[r2SCAN+rVV10] hexagonal Ta6SiC2 [P-6] (remark: doubtful: it includes the strain energy of another functional's geometry): formation energy = -0.22 eV/atom
[r²SCAN] orthorhombic calcium vanadium selenide CaV2Se4 [Pnma]: total magnetic moment per atom = 0.57 μ_B/atom
[r²SCAN] monoclinic Cu4Hf2Se5S [Pm] (remark: doubtful: it includes the strain energy of another functional's geometry): formation energy = -0.87 eV/atom
[PBEsol] monoclinic FeCo6Pt7 intermetallic [C2/m], +3% biaxial strain in the (001) plane: total magnetic moment per atom = 1.19 μ_B/atom
[PBEsol] SnMg2F6 [P-62m]: formation energy = -2.98 eV/atom
[r²SCAN] chalcostibite CuSbS2, at 3 GPa: calculated Eg (direct) = 1.186 eV; vs lab value: CuSbS2 (orthorhombic chalcostibite, Pnma) at ambient pressure: smallest direct gap = 1.41 eV (powder, UV-VIS-NIR diffuse reflectance)
[HSE06] VRe [P21/m]: N(E) within ~0.2 eV of EF = 0.402 states/eV per atom, average vF = 6.444 10⁵ m/s
[rev-vdW-DF2] monoclinic H4CoO2F2 [C2/m]: formation energy = -1.30 eV/atom